Computed values

Crystal; Space group; System; Theory; Remark; net magnetization [μ_B/atom]; measured
NiGaO3; P63/mmc; +1% biaxial strain in the (11-20) plane; HSEsol; -; 0.2; -
La3FeRu2Co6; C2/m; -; HSE; -; 1.1; -
rock-salt CrN; Fm-3m; -; HSE; -; 1.5; -
Mn3Si; Fm-3m; -; r²SCAN; doubtful: the run may have ended in a false, metastable or unconverged electronic or spin state; 0.7; -
MnPt2Ga; P4/mmm; -; r2SCAN-L; not the ground state; 1.0; -
HfVPtS6; P3m1; on the lattice of HfNbPtS6; HSE; -; 0.1; -
FeRh2In; P4/mmm; -1.5% uniaxial strain along [100]; N12; -; 1.0; -
Fe3Zn; Pm-3m; -; r²SCAN; -; 1.9; -
La2CrNiO6; R-3; -; r²SCAN; -; 0.4; -
Pt7Ni2; P-31m; -; PBEsol+SOC; -; 0.3; -
CoPtH6; R-3; -; r2SCAN+SOC; -; 0.1; -
D022 VPt3; I4/mmm; +3% biaxial strain in the (100) plane; LDA; -; 0.1; unstrained VPt3 (I4/mmm): saturation moment per atom = 0.025 μB (4.2 K, high-field magnetization to 150 kOe)
MnHfO3; R-3; -; vdW-DF-cx; -; 0.0; -
GdCoSi; P4/nmm; -; r²SCAN; -; 2.5; -
RbMoF6; R-3; -; TASK; -; 0.1; -
CaV2O4; Fd-3m; -; TASK; -; 0.6; -
MnIr8; I4/mmm; -; HSEsol; -; 0.1; -
D022-Mn3Ga; I4/mmm; +2% uniaxial strain along [001], other dimensions held; optB88-vdW; -; 0.5; unstrained Mn3Ga (D022, I4/mmm): saturation moment per atom = 0.26 μB
Mn2InGa; P4/mmm; -; HSE; -; 2.1; -
Gd3Cu2AgO6; C2/m; -; r²SCAN; -; 1.8; -
FeF4; Cmmm; +0.75% uniaxial strain along [100]; rVV10; not the ground state; 0.0; -
Cs2KMoBrF5; I4mm; -3% biaxial strain in the (001) plane; GGA-PBEsol; -; 0.3; -
BaCoAsO6; P312; on the lattice of BaRhAsO6; r2SCAN+rVV10; -; 0.2; -
FeB; Cmcm; -; HSE; doubtful: the run may have ended in a false, metastable or unconverged electronic or spin state; 1.3; FeB (Pnma): saturation moment per atom = 0.56 μB (extrapolated to 0 K)
Co3Si; Pm-3m; +1.5% biaxial strain in the (111) plane, other dimensions held; LDA (VWN); -; 0.6; -
FeNi2S4; C2/m; -; WC; -; 0.3; -
NaOsF6; R-3; -; r2SCANh; -; 0.4; -
CoAg4Sn; C2/m; -; WC; -; 0.3; -
SrTiGe; P4/nmm; on the lattice of SrMnGe; AM05; -; 0.2; -
NiZnSi; Pmmm; on the lattice of NiZnGa; r²SCAN; -; 0.0; -
CuNiCo4; F-43m; on the lattice of TiNiCo4; r2SCAN+rVV10; -; 1.4; -
Mn2NiPt9; P-3m1; +2.4% biaxial strain in the (0001) plane, other dimensions held; HSE; -; 1.1; -